[r²SCAN] BaY2MgO5 (Immm, #71): bulk modulus B_0 = 137 GPa
[r²SCAN] MgF2 (Pa-3): bulk modulus B_0 = 116 GPa [measured: bulk modulus 123 GPa (PdF2 type)]
[r²SCAN] BaHo2BeO5 (P4/mbm, #127): bulk modulus B_0 = 161 GPa
[r²SCAN] PaRh3Be (Pm-3m, #221): bulk modulus B_0 = 201 GPa
[r²SCAN] AlOF (Pmn21, #31): bulk modulus B_0 = 151 GPa
[r²SCAN] DyThAsS2 (Pnma, #62): bulk modulus B_0 = 82 GPa
[r2SCAN+rVV10] HfGeO4 (I41/a, #88): bulk modulus B_0 = 244 GPa [measured: bulk modulus 242 GPa]
[r²SCAN] ZnAl2Rh2O7 (R3m): bulk modulus B_0 = 228 GPa
[r²SCAN] SrPdO2 (P4/mmm): bulk modulus B_0 = 123 GPa
[r²SCAN] Sr2AuO2I (R-3m): bulk modulus B_0 = 49 GPa
[r²SCAN] NaLuO2 (R-3m, #166): bulk modulus B_0 = 98 GPa
[r²SCAN] AuAlO2 (R-3m): bulk modulus B_0 = 195 GPa
[r²SCAN] wurtzite ZnS (P63mc): bulk modulus B_0 = 78 GPa [measured: bulk modulus 76 GPa (single crystal)]
[r²SCAN] PrBS3 (Pna21): bulk modulus B_0 = 59 GPa
[r²SCAN] Zr2Ga3 (Fdd2): bulk modulus B_0 = 122 GPa
[r²SCAN] β-TaON (P21/c, #14): bulk modulus B_0 = 292 GPa
[r2SCAN+rVV10] BPS4 (I222): bulk modulus B_0 = 20 GPa
[r²SCAN] Sr2SF2 (P-3m1, #164): bulk modulus B_0 = 62 GPa
[r²SCAN] LuSc3N4 (R-3m, #166): bulk modulus B_0 = 205 GPa
[r²SCAN] MgMoO3 (C2/m, #12): bulk modulus B_0 = 123 GPa
[r²SCAN] A-type Y2O3: bulk modulus B_0 = 152 GPa [measured: Y2O3 (Ia-3): bulk modulus 149.5 GPa (single crystal, Brillouin scattering)]
[r²SCAN] ZnBe2O3 (Cmc21): bulk modulus B_0 = 193 GPa
[r²SCAN] CoAuO2 (R-3m, #166): bulk modulus B_0 = 214 GPa
[r²SCAN] SrTaAsS (P63mc, #186): bulk modulus B_0 = 97 GPa